First-principles data

With GGA-PBEsol, we obtain for a (010)-oriented monoclinic Mg₂Zn₃SSe₄ surface (Cm) (slab thickness = 4.0 Å) a surface energy of 0.38 J/m².
With N12, we obtain for a manganese atom occupying a copper lattice site (Mn(Cu)) in hexagonal BaMgCu₂ (P6₃/mmc) (1 out of 16) a substitution energy of 1.44 eV.
With DFT-LDA, we obtain for a neutral sulfur-on-selenium antisite (S(Se)) in orthorhombic MoVS₃Se (Pmm2) (simulation box of 24 atoms) a density of states within about 0.4 eV of the Fermi level of 0.554 states/eV per atom.
With GGA-PBEsol, we obtain for Si substituting for As in K3Ag3As2 (R-3m) (1 in 8) a net spin moment of the cell of 0.999 μB and a largest spin moment on one atom of 0.133 μB.
With r²SCAN+rVV10, we obtain for a sheet of SnBr2 (P-3m1) (1 layer) a mean distance to the nearest neighbour of 2.997 Å, a height between the outermost atoms of 3.375 Å and a lattice constant a of 4.291 Å.
Calculations on a neutral tellurium-on-silver antisite (Te(Ag)) in tetragonal Cs₅AgO₂Te (P4/mmm) (simulation box of 36 atoms) with TASK yield a net spin moment of the cell of 1.003 μB and a largest spin moment on one atom of 0.241 μB.
Calculations on a (112̄0)-oriented rhombohedral CsScS₂ surface (R3m) (slab thickness = 9.6 Å) with GGA-PBEsol yield an ionization energy of 3.88 eV.
Calculations on the (100) surface of Ba2CrO3F (P4/nmm) (7.9 Å film) with r²SCAN yield an electron affinity of 1.08 eV.
Calculations on orthorhombic UTcC₂ (Pnma) with r²SCAN yield a volume of 12.1 Å³ per atom.
Calculations on a (11-20) film of SrMgZn₂Ge₂ (ca. 9 Å thick, in the ordered crystal's own setting, outermost Zn sites occupied by Ag) with r²SCAN yield a computed band gap of 0.00 eV.
With r²SCAN+D3(BJ), we obtain for the (100) surface of Y3Ge2 (P4/mbm) (7.5 Å film) a surface energy of 1.52 J/m².
Calculations on a (101̄0)-oriented rhombohedral Ru₃PtGa₄ surface (R3̄m) (slab thickness = 3.7 Å) with r²SCAN+D3(BJ) (remark: doubtful: it includes the strain energy of another functional's geometry) yield a surface energy of 2.30 J/m².
Calculations on trigonal FeCoNi₂ (P3̄m1) with PBEsol+DMFT yield a largest lasting moment of a d shell in the paramagnet of 1.796 μB and a largest instantaneous moment of a d shell of 2.376 μB.
With HSE, we obtain for a sodium atom occupying a gallium lattice site (Na(Ga)) in gallium antimonide (1 out of 16) a computed widest gap near the Fermi level of 0.425 eV and a computed gap between filled and empty levels of 0.000 eV. Experiment gives undoped GaSb (zincblende, F-43m) a band gap of 0.7 eV (300 K).
With HISS, we obtain for a (10-10) film of TaW₆ (≈10-Å-thick layer, film plane {541} in the underlying cubic frame, outermost W exchanged for Re) a work function of 4.79 eV.
With r²SCAN, we obtain for a (001)-oriented monoclinic VPt₄Pd₂ surface (C2/m) (slab thickness = 12.2 Å) a work function of 5.17 eV.